In the lab, Kr (solid, Fm-3m) shows a band gap of 11.62 eV (4.2 K, exciton absorption series limit). At the vdW-DF3-opt2 level, Kr [Fm-3m] shows a theoretical smallest direct gap of 6.953 eV.
According to HSE06 hybrid DFT, Ca₂Ni₂O₅ [P4/mmm] (+2.4% biaxial strain in the (110) plane) (remark: doubtful) has a theoretical smallest direct gap of 0.819 eV.
At the HSE06 hybrid DFT level, ordered W₀.₅Mo₀.₅O₃ [R3m] (-0.5% biaxial strain in the (0001) plane) shows a theoretical smallest direct gap of 3.359 eV, an energy relative to the unstrained cell of 0.627 meV/atom and a mean in-plane stress, positive in tension of -1.217 GPa.
According to DD-r²SCANH, C₄H₈N₂O₃ [P2₁] (at 3 GPa) has a theoretical smallest direct gap of 8.283 eV.
At the HSE06 hybrid DFT level, Al₂In₄NP₅ [Pm] shows a theoretical smallest direct gap of 0.488 eV.
At the DFT-LDA level, BaCsP [F4̄3m] shows a theoretical smallest direct gap of 0.898 eV.
At the rVV10 level, ordered In₀.₂₅Al₀.₆₂₅Ga₀.₁₂₅Te₀.₅S₀.₅ [Cm] (+3.6% biaxial strain in the (100) plane, other dimensions held) (remark: doubtful: the gap is so narrow that the bands may be crossed or inverted) shows a theoretical smallest direct gap of 0.131 eV.
According to HSE06 hybrid DFT, MgCdHg2Te4 [R3m] has a theoretical smallest direct gap of 0.709 eV.
Experimentally, SnS2 (CdI2 type, P-3m1) has a smallest direct gap of 2.88 eV (single crystal, forbidden direct transitions, optical absorption). According to r²SCANh+SOC, tin(IV) sulfide (SnS₂) [P2₁/c] has a theoretical smallest direct gap of 3.061 eV.
At the HSE06 hybrid DFT level, ordered InP₀.₂₅As₀.₂₅Sb₀.₅ [Amm2] (at 1 GPa) shows a theoretical smallest direct gap of 0.338 eV.
At the HSE06 hybrid DFT level, Pb2I3Br [P-3m1] (on the lattice of Ba2I3Br) shows a theoretical smallest direct gap of 2.209 eV and a hole mass (harmonic mean over directions) of 1.345 m_e.
According to DD-r²SCANH, BaO₈P₂Se [C2/m] has a theoretical smallest direct gap of 5.668 eV.
According to WC, Ba₂BiLi₂P [P6̄m2] has a theoretical smallest direct gap of 0.531 eV.
In the lab, PbO (P4/nmm) at ambient pressure shows a smallest direct gap of 2.84 eV (300 K, optical absorption). At the v2-sregTM level, beta-lead monoxide (at 3 GPa) shows a theoretical smallest direct gap of 2.169 eV.
According to GW (G0W0 from r²SCAN), a nanosheet of FIPb has a theoretical smallest direct gap of 4.505 eV.
At the HSE06@PBE level, As₃CdCsO₆ [R3] shows a theoretical smallest direct gap of 3.954 eV.